Q: What does r2SCAN+rVV10 give for orthorhombic Ce5Zr3O16 in C222, No. 21?
A: The shear modulus G is 59 GPa and the Young's modulus of elasticity is 158 GPa.

Task: estimate the r2SCAN result for cubic LiScNiSn in F-43m, No. 216.
Answer: theoretical direct gap E_g^dir 1.00 eV

Q: What does r2SCAN give for trigonal Li2MnO2 in P-3m1, No. 164?
A: The formation energy per atom is -1.9 eV/atom.

Task: estimate the r2SCAN result for triclinic MgV2O6 in P-1, No. 2.
Answer: magnetic moment 0.0 μB/atom

Task: estimate the the study of adsorption in BEEF-vdW (on RPBE's structures) result for the (130) surface plane of orthorhombic Ni5Si2 in Cccm, No. 66.
Answer: BEEF-vdW ensemble uncertainty in the H adsorption energy 0.08 eV, BEEF-vdW ensemble uncertainty in the S adsorption energy 0.17 eV and BEEF-vdW ensemble uncertainty in the adsorption energy difference between H and S 0.11 eV

Q: What does r2SCAN+rVV10 give for orthorhombic KSCN in Pbcm, No. 57?
A: The shear modulus G is 12 GPa and the Young's modulus of elasticity is 31 GPa.

Task: estimate the PBEsol ΔSCF, scaled to measurement result for rhombohedral Sr3Sc4O9 in R3, No. 146 (site: Sr1).
Answer: estimated lowest 4f→5d absorption energy of Ce³⁺ 2.62 eV

Task: estimate the PBEsol result for Ti3O4 in I4/mmm.
Answer: mass per unit volume 5.06 g cm⁻³, E_hull (compound itself excluded from the hull) 21 meV per atom and density of states at the Fermi energy 0.31 per eV per atom

Q: What does r2SCAN (on a learned potential's structures, which DFT didn't relax again where its forces were small, with any size correction from that potential's own relaxations) give for trigonal SrGeTeO6 in P312, No. 149?
A: The diffusion barrier of interstitial copper along the most favourable path is 0.582 eV.

Q: What does r2SCAN give for the (0001) surface of ikunolite (Bi4S3) in R-3m?
A: The surface energy σ is 0.1 J/m².

Task: estimate the r2SCAN+rVV10 result for tetragonal CuHg2GaSe4 in I-42m, No. 121.
Answer: formation energy per atom -0.4 eV/atom

Q: What does r2SCAN give for alpha-Bi2O2(SeO3)?
A: The magnetic moment is 0.0 μB/atom.

Q: What does r2SCAN give for Fe7Al12 in P-1?
A: The elongation of the Wulff shape is 1.06, the flatness of the equilibrium crystal shape is 1.04, the Wulff area fraction of the main facet family is 10 %, the weighted surface energy of the Wulff shape is 1.765 J/m², the formation energy E_f of 5 nm NPs is -0.042 eV/atom and the equilibrium morphology sphericity is 0.96.

Q: What does r2SCAN+rVV10 give for DyScSb in P4/nmm (remark: 4f moments left out; the magnetic order is undecided)?
A: The magnetic moment is 0.1 μB/atom.

Q: What does HSE06 give for orthorhombic CsB3O5 in P212121, No. 19?
A: The theoretical direct gap E_g^dir is 6.96 eV.
Measurements on CsB3O5 (P212121) find an optical gap of 7.42 eV (absorption edge).

Q: What does r2SCANh give for tetragonal ordered BeTe0.5S0.5 in I-42d, No. 122?
A: The volume per atom is 18 A^3/atom.